DFT results

Task: estimate the MACE-MPA-0 (machine-learned potential) result for Ru₂PtPdSi₄ in Pm.
Answer: lowest optical phonon at the zone centre (negative if imaginary) 87.08 cm⁻¹

Q: What does DFT (PBEsol) give for W3Ge2Si4 in Fmm2 (-1.2% uniaxial strain along [010])?
A: The longest distance from W to its first shell of neighbours is 2.713 Å and the mean transverse strain is 0.172 %.

Task: estimate the LAK result for In₂GaAlN₄ in P1 (56% unlike-species pairs, P1 ordering) (remark: doubtful: it includes the strain energy of another functional's geometry).
Answer: energy relative to the Cm order 0.861 meV/atom

Q: What does PBE+SOC give for Ni₆GeSi in P4/mmm (-3.6% isotropic strain within the (001) plane) (remark: doubtful)?
A: The density of states within about 0.2 eV of the Fermi level is 0.407 states/eV per atom.

Task: estimate the DFT (PBEsol) result for cubic CsPbI₃ (pressure: 4 GPa).
Answer: calculated band gap 0.5 eV

Q: What does GLLB-SC give for w-BN in P63mc (+0.8% biaxial strain in the (11-20) plane)?
A: The hole mass (harmonic mean over directions) is 1.235 m_e.

Q: What does DFT (PBE) give for ScAlO3 in R3c?
A: The hole mass (harmonic mean over directions) is 1.134 m_e.

Task: estimate the DFT (PBEsol) result for CaTi4O8 in R-3m.
Answer: volume 13 Å³/atom

Q: What does DFT-LDA give for InGaSSe in P3m1 (-1.5% biaxial strain in the (0001) plane)?
A: The hole mass (harmonic mean over directions) is 0.237 m_e.

Q: What does DFT (PBEsol) give for NiPt in P4/mmm (in the unit cell of NiFe)?
A: The mean distance to the nearest neighbour is 2.468 Å and the mean distance from the Pt site to its 12 nearest neighbours is 2.478 Å.

Task: estimate the SevenNet-0 (machine-learned potential) result for Sr₂NbSnO₆ in I4/m (remark: without LO-TO splitting).
Answer: highest zone-center phonon 632 cm-1

Q: What does DFT (PBE) give for MnS in P6₃/mmc (remark: doubtful)?
A: The density of states within about 0.2 eV of the Fermi level is 0.064 states/eV per atom.

Task: estimate the PET-OMAD-S (machine-learned potential) result for W₂MoO₉ in Cmmm.
Answer: lowest optical phonon at the zone centre (negative if imaginary) -307.0 cm⁻¹

Q: What does DFT (PBEsol) give for Mg3SeTe2 in P3m1?
A: The calculated smallest direct gap is 1.724 eV.

Q: What does LDA+SOC give for MgSnSb₂ in R3m (in the unit cell of MgSnBi₂)?
A: The calculated band gap is 0.0 eV.

Task: estimate the DFT (PBE) result for Fe2PtCo in Pmmm (on the lattice of Fe2PtPd).
Answer: magnetic moment 1.9 μB/atom

Q: What does DFT (PBEsol) give for LiGa3 in Pm-3m?
A: The density of states within about 0.2 eV of the Fermi level is 0.347 states/eV per atom, the shear modulus (Hill average) is 23.22 GPa, the Young's modulus (Hill average) is 61.16 GPa, the elastic constant C11 is 91.87 GPa, the elastic constant C12 is 37.69 GPa and the elastic constant C44 is 20.94 GPa.

Q: What does DFT (PBEsol) give for CdCu₃O₄ in Pm ((001) in-plane biaxial strain of +3.6%, no out-of-plane cell relaxation)?
A: The mean distance to the nearest neighbour is 1.975 Å, the shortest distance from O to its first shell of neighbours is 1.905 Å and the longest distance from O to its first shell of neighbours is 2.222 Å.

Task: estimate the DFT (PBE) result for CoGa₃ in P4₂/mnm.
Answer: formation energy -0.3 eV/atom
Measurements on it find a formation enthalpy of -117.6 kJ/mol, or -0.3047 eV/atom (powder, 298 K, direct synthesis calorimetry).

Q: What does DFT (PBEsol) give for GeSi5 in Cm (-1.2% biaxial strain in the (001) plane)?
A: The energy relative to the unstrained cell is 3.789 meV/atom and the mean in-plane stress, positive in tension is -2.335 GPa.

Q: What does DFT (PBEsol) give for NbAs in I4₁md (in the unit cell of NbP)?
A: The elastic constant C44 is 86.94 GPa, the Poisson's ratio (Hill average) is 0.321, the longitudinal speed of sound in a polycrystal is 6.794 km/s, the transverse speed of sound in a polycrystal is 3.490 km/s and the elastic Debye temperature is 466.3 K.
When unstrained NbAs (Weyl semimetal phase, I41md) is measured, the Debye temperature is 450 K (single crystal, calorimetric, thermal relaxation calorimetry).

Q: What does DFT (PBEsol) give for C15 CaAl₂ in Fd3̄m (pressure: 2 GPa)?
A: The density of states within about 0.2 eV of the Fermi level is 0.466 states/eV per atom and the melting point is 1613 K.
In experiments on CaAl2 (Fd-3m) at ambient pressure, the melting point is 1352 K.

Q: What does HSE06 hybrid DFT give for ScN in F4̄3m (in the unit cell of InN)?
A: The calculated band gap is 3.6 eV.
When unstrained ScN (Fm-3m) is measured, the band gap is 0.9 eV.

Q: What does RPBE give for BaPbZr₂O₆ in Pmm2 ([001]–[100] shear strain: +6.75%)?
A: The calculated smallest direct gap is 3.651 eV.